First-principles data

Heusler AlHfCu2 (110) surface (Fm-3m) | RPBE | H adsorption energy (RPBE): -0.77 eV | N adsorption energy (RPBE): -2.14 eV | RPBE adsorption energy difference E_ads(H) − E_ads(N): 1.37 eV
ZrSc2N3 (110) surface (I4/mmm) | DFT-r2SCAN (remark: on (110), N next to Zr, H to N) | NH3 dissociated-state energy with the fragments next to each other (r2SCAN meta-GGA): -0.50 eV
HgBeSi2P4 (I-4) | DD-RSH-CAM | calculated Eg (DD-RSH-CAM): 1.88 eV
Sn2Sr3O7 (Cmcm) | DFT-r2SCAN | volume: 14.2 Å^3/atom; vs measured: volume = 14.12 Å³/atom (diffraction)